Computed values

AlYN₂ (space group P3m1, trigonal) by AM05 → conduction-band effective mass 0.31 m_e
ScCuO₂ (space group P4/mmm, tetragonal) by LDA → density of states within about 0.2 eV of the Fermi energy 0.298 states/eV per atom, average v_F 5.195 10⁵ m/s
Se₅Te (space group C2, monoclinic) by LDA → volume per atom 24.6 Å³ per atom
EuSe (space group Fm3̄m, cubic) by PBEsol → ΔH_f -2.09 eV per atom [measured: formation enthalpy = -392.4 kJ/mol, or -2.033 eV/atom (rock-salt, 298 K)]
WMoS₂Te₂ (space group P6̄m2, hexagonal) by MACE-MPA-0+D3(BJ) (machine-learned potential) → minimum optical phonon frequency ω_min at the Γ point (imaginary modes negative) 16.32 cm^-1
Cd₅S₃Se₂ (space group I4̄m2, tetragonal) by r²SCAN → calculated band gap 1.25 eV
Co₃Cr (space group R3̄m, rhombohedral) by PBE → net magnetic moment μ 0.93 Bohr magnetons per atom
Ba2TiSnO6 (space group Pmm2), +1% biaxial strain in the (010) plane by LAK → conduction-band effective mass 2.02 m_e
Co2Ni2Cu4Al7 (space group P3m1), -2.4% biaxial strain in the (0001) plane by EAM (force field) → volume per atom 14.8 Å³ per atom
HgPb₂S₂Te (space group P3m1, trigonal) by PET-OMAD-S (machine-learned potential) → C44 11.27 GPa, ν_VRH 0.389, polycrystalline longitudinal sound velocity 2.053 km/s, transverse wave speed c_T in a polycrystalline solid 0.875 km/s, Θ_D (elastic) 94.65 K
ScHf4N5 (space group I4/m), -1% uniaxial strain along [110] by PBE → c-axis lattice parameter 4.527 Å, theoretical density 11.93 g/cm³, mean nearest-neighbour (NN) spacing 2.248 Å, shortest bond length from Hf to its first coordination sphere 2.245 Å, maximum distance from Hf to its first-shell neighbors 2.275 Å, mean ε_trans 0.225 %
hexagonal Na₃Sb, uniaxial [11̄00] strain of +1% by vdW-DF-cx (remark: without LO-TO splitting) → highest Γ-point phonon frequency 201 cm^-1
RuAl₂ (space group I4/mcm, tetragonal), pressurized to 9 GPa by rev-vdW-DF2 → calculated band gap 0.00 eV [measured: RuAl2 (Fddd) at ambient pressure: band gap = 0.3 eV (polycrystal, 95% dense, Arrhenius fit of resistivity above 500 K)]
brunogeierite (GeFe₂O₄), biaxially strained by -0.75% in the (111) plane by PBEsol → net magnetic moment μ 1.14 Bohr magnetons per atom
bcc W by LAK → compression modulus 308 GPa [measured: bulk modulus = 311.5 GPa]
AlB2-type NbB₂ by PBE → volume per atom 9.3 Å³ per atom
WTiGe₂Si₂ (space group C2, monoclinic) by PBEsol → density of states within about 0.2 eV of the Fermi energy 0.414 states/eV per atom
Cd₄La (space group I4/mmm, tetragonal) by r²SCAN → volume per atom 25.6 Å³ per atom
orthorhombic NiGe (space group Pnma, orthorhombic), biaxially strained by +1% in the (001) plane by PBEsol → density of states within about 0.2 eV of the Fermi energy 0.291 states/eV per atom, ΔE vs. the undeformed cell 1.603 meV/atom, average of the two in-plane principal stresses (tension taken as positive) 2.067 GPa
MgSc₂O₄ (space group R3m, rhombohedral) by HSE06 → calculated minimum direct band gap 5.059 eV
Ni₂Na₂CS (space group P4mm, tetragonal), biaxially strained by +2% in the (001) plane by PBEsol → volume per atom 17.3 Å³ per atom
cubic perovskite TiBaO₃, biaxially strained by -1.6% in the (001) plane by PET-OMat-S (machine-learned potential) → volume per atom 12.9 Å³ per atom [measured: unstrained TiBaO3 (Pm-3m): volume = 12.86 Å³/atom (diffraction)]
WPbO₅ (space group Pmn2₁, orthorhombic), pressurized to 6 GPa by PBEsol → unit-cell edge length a 3.751 Å, length of lattice vector b 3.836 Å, c-axis lattice parameter 14.12 Å, theoretical density 7.702 g/cm³, mean nearest-neighbour (NN) spacing 1.906 Å, mean distance between the Pb site and its first-shell neighbors 2.021 Å
CdHgTe₂ (space group P4̄m2, tetragonal) by PBE → G_VRH 13.03 GPa, E_Hill 34.71 GPa, C11 55.58 GPa, C12 18.69 GPa, C13 29.34 GPa, C33 44.88 GPa